Calculated properties

compound, space group, system, observed, functional, remark, result
YCuS2, Pnma, "Se substituting for S (4-fold site), 1 in 16", -, HSE06, -, calculated widest gap near the Fermi level 2.632 eV; calculated gap between filled and empty levels 2.632 eV
SrZnOTe, #186, "neutral Zn on the Sr site (Zn_Sr), 32 atoms per supercell", -, r2SCAN, -, calculated widest gap near the Fermi level 1.903 eV; calculated gap between filled and empty levels 1.903 eV
LaZr2NbO8, I-4, "neutral Li interstitial, 24-atom cell", -, DD-RSH-CAM, -, calculated widest gap near the Fermi level 4.087 eV; calculated gap between filled and empty levels 0.000 eV; net spin moment of the cell 1 μB; largest spin moment on one atom 0.383 μB
ordered Hg0.4Zn0.6Se, #8, "neutral Hg on the Se site (Hg_Se) (site 2 of 3), 30 atoms per supercell", -, r2SCAN+SOC, -, calculated widest gap near the Fermi level 0.706 eV; calculated gap between filled and empty levels 0.706 eV
MgZn3STe3, #38, "neutral vacancy on the S sublattice (V_S), 32 atoms per supercell", -, HSE06, -, calculated widest gap near the Fermi level 1.721 eV; calculated gap between filled and empty levels 1.721 eV
K3TaNb2O9, Pm, -, -, HSE06, -, calculated widest gap near the Fermi level 3.523 eV; calculated gap between filled and empty levels 3.523 eV
Cs2VF6, #225, "Cr substituting for vanadium (Cr_V), 1 out of 4", -, r2SCAN+rVV10, "doubtful: the run may have ended in a false, metastable or unconverged electronic or spin state", calculated widest gap near the Fermi level 2.587 eV; calculated gap between filled and empty levels 0.000 eV
ZrGeO4, I41/a, "Zn substituting for Zr, 1 in 8", -, HSE06, -, calculated widest gap near the Fermi level 4.931 eV; calculated gap between filled and empty levels 0.110 eV; net spin moment of the cell 2 μB; largest spin moment on one atom 0.250 μB
Sr2SnO4, P42/ncm, -, "Sr2SnO4 (Cmce): optical gap = 4.6 eV (roughly, at an unstated temperature, by optical absorption)", CAM-B3LYP, -, calculated widest gap near the Fermi level 7.779 eV; calculated gap between filled and empty levels 7.779 eV
La3CrAlS7, #173, "As substituting for S (As_S) (site 1 of 3), 1 out of 14", -, HSE06, -, calculated widest gap near the Fermi level 1.010 eV; net spin moment of the cell 7 μB; largest spin moment on one atom 3.369 μB
HfTi2GeO8, #6, "neutral Ge interstitial (Ge_i), 24 atoms per supercell", -, GW (G0W0 from r2SCAN), -, calculated widest gap near the Fermi level 3.912 eV; calculated gap between filled and empty levels 3.912 eV
Zn2SiO4, #122, -, "Zn2SiO4 (willemite, R-3): band gap = 5.4 eV", HSE12s, -, calculated widest gap near the Fermi level 5.211 eV; calculated gap between filled and empty levels 5.211 eV